Simulation summary

At the HSE (25% exact exchange in Si, 33% in Ge) defect energies with mass action level, Si with 20% Ge, doped with 10^19.5 cm⁻³ Ga, grown at 600 °C shows a common logarithm of the number of holes per cubic centimeter of 19.50 and a chemical potential excess over saturation of 0.163 eV.

According to r2SCAN ΔSCF with a full core hole, the dimer-reconstructed surface with H2N–Si–Si(O)–OCH3 units has an O 1s binding energy shift of -0.04 eV and a ΔBE(Si 2p, left atom) of 0.52 eV.

According to PBE, ThAg2 (space group P6/mmm) has a formation energy per atom of -0.2 eV atom⁻¹.

At the PBEsol level, CeCuAs2 (space group P4/nmm) shows a f-electron excitation energy to the unoccupied bands in the Hubbard-I approximation of 1.9 eV.

According to r²SCAN, RbBiO2 (space group C2/c) has a volume per atom of 21 Å^3/atom.

According to r²SCAN, the (01-12) surface of PbZnF6 (space group R-3) has a ΔE_ads(CO) with the XC functional of this run of -0.41 eV.

According to r²SCAN, a helium interstitial in Zr5C4N (space group R-3m) has a binding energy E_b of one inserted He atom of -3.52 eV, a change in cell volume induced by one extra helium atom of 5.8 Å3 and a Δμ_tot of the cell upon incorporation of a single He atom of 0.00 μ_B.

At the r2SCAN+U level, Ag2Cr2O7 (space group P-1) shows a formation energy per atom of -1.3 eV atom⁻¹. When it is measured, the formation enthalpy is -1218 kJ/mol (298 K).

At the HSE06 level, Ba2WS4Cl2 (space group C2) shows a calculated smallest direct gap of 2.92 eV.

At the HSE06 level, Li3Mg2BiTe2 (space group I-4m2) shows a calculated smallest direct gap of 2.16 eV.

At the VASP (PBEsol with hybrid band edges) level, BP with 40% BAs, doped with 10^18.5 cm⁻³ Be, grown at 900 °C with anion share 0 and 10^−3 bar of hydrogen, annealed at 575 °C (remark: in holes, at the solubility limit) shows a log₁₀(doping limit/cm⁻³) of 18.50.

According to r2SCAN+rVV10, Na2SnTe2 (space group Pnma) has a volume per atom of 33 Å^3/atom.

According to r2SCAN+rVV10, the (100) surface plane of ThRhSb (space group F-43m) (terminated at a different atomic plane) (remark: may be polar) has a surface energy σ of 1.4 J/m2.

At the r²SCAN level, a neutral Si vacancy in LiAlSi2O6 (space group C2/c) shows a change in total supercell magnetisation on introducing a vacancy of 0.00 μ_B.

According to PBEsol, KNa2VO4 (space group I-42m) has a formation energy per atom of -2.2 eV atom⁻¹.

According to vdW-DF3-opt2, ThNI (space group P4/nmm) has a formation energy per atom of -1.9 eV atom⁻¹.

According to our DFT code (r2SCAN), AlAs on Ga3InAs4 at +1% strain, cation first (remark: positive if it keeps its carrier in the second material) has a CBO of 0.719 eV.

At the r²SCAN level, La2YGaO6 (space group Cmc21) shows a formation energy per atom of -3.4 eV atom⁻¹.

At the VASP (PBEsol) level, GaP with 1.5×10¹³ cm⁻³ Mg at +0.6% strain shows a dopant binding energy E_B of 42.7 meV and a freeze-out temp. of 51.1 K.

According to r2SCAN+rVV10, RbNaS (space group P4/nmm) has a volume per atom of 27 Å^3/atom. Experiment gives it a volume of 27.78 Å³/atom (diffraction).

At the PBE level, Ba2Pt (space group Pnnm) shows a total magnetic moment per atom of 0.0 μ_B/atom.

At the r2SCAN+D4 level, the (102) surface plane of CuKrAt (space group P4/nmm) shows a surface energy σ of 0.1 J/m2.

At the r²SCAN level, brannerite-type ZnV2O6 shows a ρ of 4.36 g/cm3, a formation energy ΔE_cp relative to the most competing phases of 4 meV atom⁻¹ and a cohesive energy per atom of 5.43 eV atom⁻¹. In experiments on ZnV2O6 (C2), the density is 4.38 g/cm³ (single crystal, X-ray density).

According to PBE, KTh2Si6 (space group P-3m1) has a total magnetic moment per atom of 0.0 μ_B/atom.